Simulation summary

* In6SbAs2P3 in P31m, -1% (0001) biaxial strain: DFT (PBE) lattice constant a 7.432 Å, lattice constant c 7.178 Å, density 5.096 g/cm³, mean distance to the nearest neighbour 2.618 Å, shortest distance from As to its first shell of neighbours 2.627 Å, longest distance from As to its first shell of neighbours 2.691 Å
* CdB2HfO6 in R-3, +2.4% biaxial strain in the (0001) plane: r2SCAN+rVV10 computed band gap 4.34 eV
* GaInN2 in P3m1: DFT (PBEsol) lattice constant a 3.356 Å, lattice constant c 5.503 Å, density 6.574 g/cm³, mean distance to the nearest neighbour 1.995 Å
* Pt3PdSi4 in Pm, -1% (010) biaxial strain: DFT (PBEsol) volume 14.7 Å³/atom
* TaSn3Se5Te3 in Pm: PBE+D3(BJ) density of states within about 0.4 eV of the Fermi level 0.445 states/eV per atom
* Cs2BrI in P4/mmm: PET-OMAD-S (machine-learned potential) elastic constant C44 2.44 GPa
* NaMnO2 in C2/m, on the lattice of NaNiO2: DFT (r2SCAN) magnetic moment 1.00 μB/atom
* tin monosulfide (SnS) in P63/mmc: DFT (r2SCAN) (remark: doubtful: it includes the strain energy of another functional's geometry) formation energy -0.32 eV/atom [experimental value: SnS (Pnma): formation enthalpy = -100 kJ/mol (298 K)]
* WTi4C5 in R-3m, -2.25% (0001) biaxial strain: LAK volume 10.0 Å³/atom
* fluorite-type platinum dialuminide in Fm-3m, (001) biaxial strain, ε∥ = +2%, ε⊥ = 0: DFT (r2SCAN) computed band gap 0.00 eV [experimental value: unstrained PtAl2 (Fm-3m): band gap = 0 eV (a metal, no gap)]
* InGa4As5 in Imm2, +1% (001) biaxial strain: GFN1-xTB (tight binding) volume 24.4 Å³/atom
* cadmium telluride (CdTe), -1.5% (001) biaxial strain: DFT (PBEsol) (remark: without LO-TO splitting) highest zone-center phonon 147 cm-1 [experimental value: unstrained CdTe (F-43m): highest zone-centre phonon = 141 cm⁻¹ (Raman scattering)]
* SnBiSbS4 in I-4m2, under an applied pressure of 2 GPa: DFT (PBE) volume 25.0 Å³/atom
* silver lead pyrophosphate (Ag2PbP2O7) in P-1: DFT (PBEsol) lattice constant a 5.285 Å, lattice constant b 6.824 Å, lattice constant c 10.26 Å, density 6.026 g/cm³, mean distance to the nearest neighbour 1.728 Å, shortest distance from O to its first shell of neighbours 1.513 Å [experimental value: a = 5.502, b = 7.008, c = 10.018 Å (diffraction, on the paper's own axes)]
* ThRu2Ge2 in I4/mmm: r2SCAN+SOC (remark: doubtful: it includes the strain energy of another functional's geometry) formation energy -0.75 eV/atom
* Pb2TiZrO6 in Pmm2: DFT (PBE) (remark: doubtful) hole mass (harmonic mean over directions) 0.580 m_e
* KLaZr2O6 in P4/mmm: DFT (PBE) elastic constant C44 68.08 GPa, Poisson's ratio (Hill average) 0.273, longitudinal speed of sound in a polycrystal 7.088 km/s, transverse speed of sound in a polycrystal 3.959 km/s, elastic Debye temperature 540.0 K
* Si5GeP8 in Pm, -1.5% (010) biaxial strain: DFT (r2SCAN) density of states within about 0.4 eV of the Fermi level 0.090 states/eV per atom
* In2GaAlO6 in P-6m2, -4.5% biaxial strain in the (0001) plane, other dimensions held: DFT (PBE) lowest optical phonon at the zone centre (negative if imaginary) 88.66 cm⁻¹, mean electronic relative permittivity 3.991, long-wavelength refractive index (mean over directions) 1.998, birefringence (extraordinary less ordinary index) -0.023
* HfSSe in P3m1, +3% [0001]/[1-100] shear strain: PBE+D3(BJ) energy relative to the unstrained cell 0.775 meV/atom, shear stress 0.346 GPa
* ZnSnS3 in R-3: PBE+D3(BJ) hole mass (harmonic mean over directions) 0.956 m_e
* MnVO2S2 in Pm, under an applied pressure of 8 GPa: DFT (PBEsol) lattice constant a 4.969 Å, lattice constant b 2.907 Å, lattice constant c 4.936 Å, density 4.704 g/cm³, mean distance to the nearest neighbour 1.953 Å, shortest distance from O to its first shell of neighbours 1.763 Å
* SnSi2Ge3 in P3m1, -0.5% (0001) biaxial strain: DFT (r2SCAN) strain normal to the (0001) plane 0.187 %
* SnGe3Se4, sheet, +1.6% biaxial strain in its plane: rSCAN (remark: doubtful: it relaxed to a cell whose proportions differ from the given one's by over 8%) hole mass (harmonic mean over directions) 0.430 m_e, energy relative to the unstrained cell 2.930 meV/atom, mean in-plane stress, positive in tension 0.690 N/m
* SiC3 in P-4m2, +4.5% (001) biaxial strain: DFT (PBEsol) strain normal to the (001) plane -1.932 %
* CaSrHfZrO6 in F-43m: SevenNet-0 (machine-learned potential) volume 14.3 Å³/atom
* AlGaP2 in P-4m2, P-4m2 site ordering, fraction of unlike pairs = 67%: PBE0 (remark: doubtful: it includes the strain energy of another functional's geometry) energy relative to the P-4m2 order with 22% unlike pairs 1.540 meV/atom
* Li2GeMoO6 in R-3, under an applied pressure of 6 GPa: DFT (PBEsol) volume 9.2 Å³/atom
* Ag2Ga2SSe3 in P3m1: PBE+D3(BJ) density 5.246 g/cm³, mean distance to the nearest neighbour 2.407 Å, lattice constant a 4.021 Å, lattice constant c 14.11 Å, mean distance from the Ag site to its 4 nearest neighbours 2.546 Å
* Ge3C in P3m1, +1.2% (10-10) biaxial strain: PET-OMAD-S (machine-learned potential) energy relative to the unstrained cell 2.856 meV/atom, mean in-plane stress, positive in tension 2.183 GPa
* ThNi2 in P6/mmm: DFT (r2SCAN) volume 18.1 Å³/atom [experimental value: volume = 17.34 Å³/atom (diffraction)]
* MnZnTe2 in P-3m1: DFT (PBE) (remark: not the ground state) volume 24.3 Å³/atom